Crystal, Space group, System, Functional, Remark, Result, experimental value
NiCo₃, P2/m, -, MACE-MPA-0 (machine-learned potential), -, bulk elastic modulus 210 GPa, -
SnZnBr₆, -, "2D slab, strained +2% along both in-plane axes", DFT (PBEsol), -, electron effective mass 1.01 mₑ, -
CoPt, P63/mmc, -, EAM (force field), -, lowest optical phonon frequency at Γ (imaginary shown as negative) 55.86 1/cm, -
SiC, P63/mmc, -, PET-OMat-S (machine-learned potential), -, E_f 0.5 eV atom⁻¹, "SiC (F-43m): formation enthalpy -73.1 kJ/mol (give or take 0.033, at 298 K)"
CaSn2CdO4, Pm, -, DFT-LDA, doubtful, harmonic mean of the directional hole effective masses 1.488 mₑ, -
Sn₄C₃Ge, P3m1, (112̄0) plane strained biaxially by -1.5%, r2SCAN meta-GGA, -, density of states within about 0.2 eV of the Fermi energy 0.191 states/eV per atom, -
GeSi₂N₄, Imma, -, DFT (PBEsol), -, largest Si–ligand distance in the first coordination shell 1.914 Å, -
C15 Ir₂Sc, -, (110) plane strained biaxially by -0.8%, PW91, -, density of states within about 0.2 eV of the Fermi energy 0.653 states/eV per atom, -
AlGa₆P₃As₄, R3m, -, PET-OMat-S (machine-learned potential), -, average volume per atom 22 Å³/atom, -
ordered Na₀.₅Li₀.₅SbSe₂, Pmm2, [001] axis strained uniaxially by +1%, r2SCAN meta-GGA, -, elastic strain energy 0.250 meV atom⁻¹; uniaxial tensile stress (negative in compression) 0.319 GPa, -
NbV4Si3, I4/mcm, +3.6% biaxial strain in the (001) plane, r2SCAN meta-GGA, doubtful, elastic strain energy 45.74 meV atom⁻¹, -
BeBrCl, Ima2, -, PET-OMAD-S+D3(BJ) (machine-learned potential), -, average volume per atom 23 Å³/atom, -